According to hybrid DFT (HSE06), MgNiZrTi3O10 [No. 10] has a highest magnetic moment on any atom of 1.69 Bohr magnetons, a μ_0M of 0.00 T and an energy gain of the FM state over the most stable alternative spin configuration of -2 meV per magnetic atom.

Measurements on NiCr2O4 (Fddd) find an ordered moment of 1.83 μB (for Ni, 2 K, neutron powder diffraction). Measurements on NiCr2O4 (spinel, Fd-3m) find a saturation moment per atom of 0.0471 μB. According to r2SCAN+U, NiCr2O4 [P43212] (remark: the magnetic order is undecided) has a highest magnetic moment on any atom of 2.43 Bohr magnetons and a μ_0M of 0.16 T.

In the lab, Fe2Co (phase not stated) shows a saturation magnetisation of 2.43 T (298 K, saturation induction, approximate composition). At the DFT (r2SCAN) level, Fe2Co [No. 164] shows a highest magnetic moment on any atom of 2.95 Bohr magnetons, a μ_0M of 2.45 T, a Fermi-level spin polarization magnitude of 32 % and an energy gain of the FM state over the most stable alternative spin configuration of 267 meV per magnetic atom.

At the r2SCAN+rVV10 level, Bi15MoAs8S12 [P3m1] (remark: the magnetic order is undecided) shows a highest magnetic moment on any atom of 1.94 Bohr magnetons, a μ_0M of 0.04 T and an energy gain of the FM state over the most stable alternative spin configuration of 0.0 meV per magnetic atom.

At the r2SCAN+U+rVV10 level, Ni(NO3)2 [No. 2] (remark: the magnetic order is undecided) shows a highest magnetic moment on any atom of 1.70 Bohr magnetons, a μ_0M of 0.11 T and an energy gain of the FM state over the most stable alternative spin configuration of 0.0 meV per magnetic atom.

At the DFT (r2SCAN) level, TcSn15Ge32Si16 [No. 81] (remark: the magnetic order is undecided) shows a highest magnetic moment on any atom of 0.79 Bohr magnetons and a μ_0M of 0.00 T.

According to r2SCAN+U, GdCu31O48 [No. 146] has a highest magnetic moment on any atom of 6.75 Bohr magnetons and a μ_0M of 0.08 T.

According to DFT (r2SCAN), Mg11V10O21 [No. 8] has a highest magnetic moment on any atom of 2.14 Bohr magnetons, a μ_0M of 0.00 T and an energy gain of the FM state over the most stable alternative spin configuration of -342 meV per magnetic atom.

According to r2SCAN+U, NbV7F16 [No. 71] (remark: the magnetic order is undecided) has a highest magnetic moment on any atom of 2.30 Bohr magnetons, a μ_0M of 0.00 T and an energy gain of the FM state over the most stable alternative spin configuration of -9 meV per magnetic atom.

According to SCAN, HfMnSi [No. 62] has a highest magnetic moment on any atom of 2.97 Bohr magnetons, a μ_0M of 0.00 T, a Fermi-level spin polarization magnitude of 0.00 % and an energy gain of the FM state over the most stable alternative spin configuration of -94 meV per magnetic atom.

According to r2SCAN+U, Cu3Ni2TaO6 [No. 12] has a highest magnetic moment on any atom of 1.68 Bohr magnetons, a μ_0M of 0.00 T and an energy gain of the FM state over the most stable alternative spin configuration of -1 meV per magnetic atom.

At the DFT (r2SCAN) level, Mn4GeBi [P4/nmm] shows a highest magnetic moment on any atom of 3.71 Bohr magnetons, a μ_0M of 0.03 T, a Fermi-level spin polarization magnitude of 4 % and an energy gain of the FM state over the most stable alternative spin configuration of -157 meV per magnetic atom.

According to r2SCAN+U, Ba4La2Fe3GaO12F2 [No. 99] has a highest magnetic moment on any atom of 3.89 Bohr magnetons, a μ_0M of 0.00 T and an energy gain of the FM state over the most stable alternative spin configuration of -236 meV per magnetic atom.

At the r2SCANh level, La16CuIr7O48 [No. 2] (remark: the magnetic order is undecided) shows a highest magnetic moment on any atom of 1.16 Bohr magnetons, a μ_0M of 0.07 T and an energy gain of the FM state over the most stable alternative spin configuration of -6 meV per magnetic atom.

At the DFT (r2SCAN) level, Co9Ga8Sb2 [No. 12] shows a highest magnetic moment on any atom of 0.77 Bohr magnetons, a μ_0M of 0.00 T, a Fermi-level spin polarization magnitude of 0.00 % and an energy gain of the FM state over the most stable alternative spin configuration of -26 meV per magnetic atom.

According to r2SCAN+U, MnFe2GaO6 [P-1] has a highest magnetic moment on any atom of 3.88 Bohr magnetons, a μ_0M of 0.00 T and an energy gain of the FM state over the most stable alternative spin configuration of -152 meV per magnetic atom.

According to DFT (r2SCAN), Ni5Pt6 [R-3m] (remark: the magnetic order is undecided) has a highest magnetic moment on any atom of 1.07 Bohr magnetons, a μ_0M of 0.00 T, a Fermi-level spin polarization magnitude of 0.00 % and an energy gain of the FM state over the most stable alternative spin configuration of -1 meV per magnetic atom.

At the DFT (r2SCAN) level, Co2SnSb [No. 187] shows a highest magnetic moment on any atom of 1.30 Bohr magnetons, a μ_0M of 0.00 T, a Fermi-level spin polarization magnitude of 0.00 % and an energy gain of the FM state over the most stable alternative spin configuration of -10 meV per magnetic atom.

According to hybrid DFT (HSE06), NaBiNiTeO6 [No. 7] has a highest magnetic moment on any atom of 1.72 Bohr magnetons, a μ_0M of 0.00 T and an energy gain of the FM state over the most stable alternative spin configuration of -6 meV per magnetic atom.

At the DFT (r2SCAN) level, KFe12Ge6 [No. 189] shows a highest magnetic moment on any atom of 2.69 Bohr magnetons, a μ_0M of 1.22 T, a Fermi-level spin polarization magnitude of 32 % and an energy gain of the FM state over the most stable alternative spin configuration of 15.6 meV per magnetic atom.

According to DFT (r2SCAN), V2W3Sn [No. 129] (remark: the magnetic order is undecided) has a highest magnetic moment on any atom of 1.29 Bohr magnetons, a μ_0M of 0.00 T, a Fermi-level spin polarization magnitude of 0.00 % and an energy gain of the FM state over the most stable alternative spin configuration of -3 meV per magnetic atom.

As measured, Ni2MnGa (Heusler, Fm-3m) has a saturation magnetisation of 0.603 T (290 K). As measured, Ni2MnGa (L2_1 austenite, Fm-3m) has an ordered moment of 3.84 μB (for Mn, neutron diffraction). At the DFT (r2SCAN) level, Ni2MnGa [No. 139] shows a highest magnetic moment on any atom of 3.62 Bohr magnetons, a μ_0M of 1.15 T, a Fermi-level spin polarization magnitude of 2 % and an energy gain of the FM state over the most stable alternative spin configuration of 60 meV per magnetic atom.

At the r2SCAN+rVV10 level, Mg2NiN2 [R-3m] (remark: the magnetic order is undecided) shows a highest magnetic moment on any atom of 1.22 Bohr magnetons and a μ_0M of 0.00 T.

According to DFT (r2SCAN), Pb8Zr7TcO24 [No. 146] (remark: the magnetic order is undecided) has a highest magnetic moment on any atom of 1.69 Bohr magnetons and a μ_0M of 0.06 T.